| Formula | Symmetry | Case | experiment | Method | Remark | Result |
|---|---|---|---|---|---|---|
| GePbS₄ | I4̄, no. 82 | - | - | GGA-PBEsol | without LO-TO splitting | highest zone-center phonon frequency 381 cm-1 |
| Ga₂BAs₃ | Imm2, no. 44 | - | - | GGA-PBEsol | - | lowest optical phonon at the zone centre (negative if imaginary) 75.56 cm⁻¹; mean lattice thermal conductivity at 300 K 33.37 W/(m K); mean lattice thermal conductivity at 300 K with a single isotope of each element 34.26 W/(m K) |
| Ti₄RuAlC₂ | P6̄m2, no. 187 | - | - | PET-OMat-S (machine-learned potential) | without LO-TO splitting | highest zone-center phonon frequency 605 cm-1 |
| Ag₃In₂GaTe₆ | C2, no. 5 | - | - | HSE | doubtful: it includes the strain energy of another functional's geometry | energy of mixing from AgGaTe2 and AgInTe2 in the P-4m2 structure -0.759 meV/atom |
| VRh2Ag | Ama2 | - | - | GGA-PBEsol | - | lowest optical phonon at the zone centre (negative if imaginary) 29.50 cm⁻¹ |
| MoSiGe | P3₂12, no. 153 | at 9 GPa | - | HISS | - | volume 13.3 Å³/atom |
| B-Ta₂O₅ | - | - | Ta2O5 (Pmmm): volume 12.73 Å³/atom (diffraction) | SevenNet-l3i5+D3(BJ) (machine-learned potential) | - | volume 12.1 Å³/atom |
| NaAgMgSiTe4 | I-4 | - | - | PET-OMat-S (machine-learned potential) | - | elastic constant C44 11.45 GPa; Poisson's ratio (Hill average) 0.379; longitudinal speed of sound in a polycrystal 3.042 km/s; transverse speed of sound in a polycrystal 1.343 km/s; elastic Debye temperature 139.7 K |